Calculated properties

As measured, Ta (Im-3m) has a mean surface energy of 2.5 J/m² (solid at melting point).
Q: What does r²SCAN+rVV10 give for the (100) surface plane of alpha-Ta?
A: The surface energy is 2.98 J/m2.

Q: What does r2SCAN meta-GGA give for Na₆CuPd₂O₆ (Immm, #71) (remark: the magnetic order is undecided)?
A: The net magnetic moment is 0.07 μB/atom.

Q: What does r2SCAN meta-GGA give for NaNiAs (P6₃/mmc, #194)?
A: The net magnetic moment is 0.00 μB/atom.

Task: estimate the r²SCAN+rVV10 result for K₂CoMn₂S₄ (Ibam, #72).
Answer: formation energy -1.14 eV/atom

Q: What does r²SCAN+D4 give for (SBr₃)(SO₃Cl) (P1̄, #2)?
A: The density is 2.91 g/cm³ and the energy above competing phases is 35 meV/atom.

Task: estimate the HSE06 hybrid DFT result for Na₂PtH₆ (Fm3̄m, #225).
Answer: formation energy -0.42 eV/atom

In the lab, Si2ON2 (Cmc21) shows a volume of 11.70 Å³/atom (diffraction).
Q: What does r²SCAN+rVV10 give for Si₂ON₂ (C2/c, #15)?
A: The volume is 12.5 Å³/atom.

Q: What does vdW-DF-cx give for NbSeCl (P-3m1)?
A: The density is 5.61 g/cm³.

Task: estimate the r²SCAN+rVV10 result for K4PdP2Br2 (Ima2).
Answer: volume 30.7 Å³/atom

Task: estimate the DFT (PBE) result for LuNbCo₂Sb₂ (I4̄2d, #122).
Answer: theoretical band gap 0.96 eV

Q: What does r²SCAN+U give for Bi₂CoFeO₆ (Pmc2₁, #26)?
A: The volume is 13.3 Å³/atom.

Q: What does DFT (PBE) give for VCoB₃ (Cmcm, #63)?
A: The formation energy is -0.28 eV/atom.

Task: estimate the r²SCAN+rVV10 result for Cr₂CCl₂ (R3̄m, #166).
Answer: net magnetic moment 0.00 μB/atom

Q: What does HSE06 hybrid DFT give for LiLaTe₂ (P3m1, #156)?
A: The theoretical band gap is 2.33 eV.

When GeI2 (P-3m1) is measured, the band gap is 2.59 eV (optical measurement).
Q: What does r²SCAN+D4 give for GeI₂ (P6₃mc, #186)?
A: The theoretical band gap is 2.24 eV.

Q: What does PBEsol+DMFT at 600 K with a fixed double counting give for Fe₇Ge (Im3̄m, #229) (double counting: fixed, kelvin: 600)?
A: The magnetic ions' share of the states at the poorer edge of the gap by DMFT, taken as 0 if there is no gap or a wide band sets it is 0.0 %.

Q: What does HSE06 hybrid DFT give for Th₃O₄TeSe (I4mm, #107)?
A: The theoretical least direct gap is 1.68 eV.

Task: estimate the r²SCANh result for HgMoO₄ (C2/c, #15).
Answer: theoretical band gap 3.40 eV

Q: What does HSE06 hybrid DFT give for SrAl₂C₂ (P3̄m1, #164)?
A: The theoretical band gap is 1.13 eV.

Task: estimate the r2SCAN meta-GGA result for Ba2EuTaO6 (R-3).
Answer: net magnetic moment 0.60 μB/atom

Task: estimate the r2SCAN meta-GGA result for BiAsO₃ (P1̄, #2).
Answer: net magnetic moment 0.00 μB/atom

Task: estimate the r2SCAN meta-GGA result for Sr₂FeAsO₆ (Fm3̄m, #225).
Answer: formation energy -2.31 eV/atom

Experiment gives LuBO3 (phase not stated) a density of 6.9 g/cm³.
Task: estimate the r2SCAN meta-GGA result for LuBO₃ (P2₁/c, #14).
Answer: density 7.60 g/cm³ and cohesive energy 6.99 eV/atom

Q: What does r²SCAN+U give for BaCrSi2O6 (P4/mmm)?
A: The density is 3.91 g/cm³ and the energy above competing phases is 17 meV/atom.